Crystal & Symmetry & experiment & Theory & Result \\
\hline
tetragonal PbO (lead oxide) & P4/nmm, no. 129 & a = 3.972 Å (tetragonal (red, litharge)) & r2SCAN+rVV10 & a-axis lattice constant 3.978 angstrom; unit cell dimension c 5.012 angstrom \\
alpha-Dy$_{2}$S$_{3}$ & - & a = 7.284, b = 3.881, c = 15.143 Å (diffraction, on the paper's own axes) & r2SCAN meta-GGA & a-axis lattice constant 7.307 angstrom; cell parameter along the b axis 3.875 angstrom; unit cell dimension c 15.170 angstrom \\
FeSi-type ReSi & - & a = 4.775 Å (FeSi type) & HSE06 hybrid DFT & a-axis lattice constant 4.754 angstrom \\
K4Si23 & Pm-3n & a = 10.3 Å (single crystal) & LAK & a-axis lattice constant 10.307 angstrom \\